Simulation summary

LiCa2TcH6 in Fm-3m
functional: TPSSh
computed largest Eg near the Fermi energy: 3.034 eV
computed E_LUMO − E_HOMO: 3.034 eV

Pd6Ag5Sn in P2/m
functional: WC
density of states N(E) averaged over approximately EF ± 0.4 eV: 0.308 states/eV per atom

LiCaAs in Pnma, (001) surface, 15.7 Å film
functional: HSE
computed minimum vertical band gap: 1.252 eV

stannite-type Cu2ZnGeS4, W_Zn, sublattice concentration 1/4
functional: r²SCAN
remark: doubtful: the moment doesn't fit the electron count, so bands are partly filled on this k-mesh
net spin magnetic moment per cell: 1.091 μ_B
largest local spin magnetic moment μ_spin: 0.584 μ_B

ZrPtCuAl in F-43m, V_Cu^0, 32-site supercell
functional: r²SCAN
density of states N(E) averaged over approximately EF ± 0.4 eV: 0.413 states/eV per atom

Pd7InSb2As2 in C2/m, neutral As-on-Pd antisite (12-fold site), 48-atom cell, from the pure elements
functional: GGA-PBEsol
formation enthalpy: 1.4 eV

Zn4RuO6 in R-3c
functional: optB88-vdW
spin polarisation near the Fermi level: -83.18 %
largest local spin magnetic moment μ_spin: 1.391 μ_B

Li2O in P42/mnm, (001) facet, 13.8 Å thin film
functional: HISS
computed minimum vertical band gap: 5.156 eV

CuGeAsTe in R3m, Sn substituting for As, 1 in 7
functional: r²SCAN
density of states N(E) averaged over approximately EF ± 0.4 eV: 0.253 states/eV per atom

ordered CdS0.2Te0.8 in Cm, (010) facet, 4.5 Å thin film
functional: HSE
IP: 6.0 eV

Co3Ni in P-6m2
functional: LDA
net magnetic moment μ: 1.3 μB per atom

ordered Hf0.5Zr0.5Ir2Zn in I-4m2
functional: TM
remark: doubtful: it includes the strain energy of another functional's geometry
formation enthalpy: -0.6 eV atom⁻¹

Ca3BSbO3 in P63/mmc, Cl substituting for O, 1 in 18
functional: r²SCAN+D3(BJ)-ATM
remark: doubtful
net spin magnetic moment per cell: 0.950 μ_B

SrAgVO4 in P21/m, neutral Sr vacancy, 28-atom cell, from the pure elements
functional: GGA-PBEsol
formation enthalpy: 7.8 eV

AgGa2Se4 in P-42m, Cd_Ag, sublattice concentration 1/4
functional: r²SCAN
energy of substitution: -1.4 eV

ScRu4Sn6 in I-42m
functional: r²SCAN+D3(BJ)
density of states N(E) averaged over approximately EF ± 0.4 eV: 0.560 states/eV per atom

ordered MoS0.25Se0.75Te in P1, S_Mo^0 (next to 2 S, 2 Se and 2 Te), 24-site supercell
functional: r²SCAN+rVV10
mean outward displacement of first-shell atoms from the defect site: 0.192 Å
displacement d_max of the most displaced host atom: 0.668 Å

Ta2RuFe3 in P63/mmc, (10-10) facet, 12.4 Å thin film
functional: r²SCAN
nearest-neighbor distance averaged over all atoms: 2.521 Å
vertical distance between the film's topmost and bottommost nuclei: 11.46 Å
minimum interatomic distance: 2.279 Å

TiS3 in P21/m, Cr_S (site 3 of 3), sublattice concentration 1/24
functional: r²SCAN+rVV10
computed largest Eg near the Fermi energy: 0.366 eV
computed E_LUMO − E_HOMO: 0.366 eV
experimental value: undoped TiS3 (P21/m): optical gap = 1.0 eV (rounded literature value)

Ni4ZnO5, (001)-oriented film, t_film ≈ 7 Å, surface ∥ parent {110}_cubic, outermost Ni → Mn
functional: HSE
remark: doubtful
computed bandgap energy: 1.4 eV

Sc2WBiO8 in Cmmm, S_O (next to 2 Sc and 1 W), sublattice concentration 1/16
functional: r²SCAN
density of states N(E) averaged over approximately EF ± 0.4 eV: 0.236 states/eV per atom

SrO2, (100) film, about 10 Å thick, with S for the outermost O
functional: optB86b-vdW
electron affinity χ: 3.5 eV

BaSe3 in Cmcm, (001) facet, 14.6 Å thin film
functional: vdW-DF3-opt1
IP: 4.5 eV

M'-YTaO4 in P2/c, As substituting for Ta, 1 in 4
functional: HSE
computed largest Eg near the Fermi energy: 5.674 eV
computed E_LUMO − E_HOMO: 5.674 eV
experimental value: YTaO4 (P2/c): optical gap = 5.1 eV (at an unstated temperature, from absorption and luminescence, on a powder)